Computed values

hybrid DFT (HSE06) predicts that Ni₂Ge in No. 189 has a theoretical band gap of 0.0 eV. hybrid DFT (HSE06) predicts that Ti2Pt2GeSi in P-4m2 has a theoretical band gap of 1.7 eV. In experiments on In5P3As2 (alloy, F-43m), the band gap is 0.93 eV (film, 4 K, photoluminescence). SOGGA predicts that In5P3As2 in I-4m2 has a theoretical band gap of 0.2 eV. mBEEF predicts that AgY₂AsTe₂ in No. 119 has a theoretical band gap of 1.1 eV.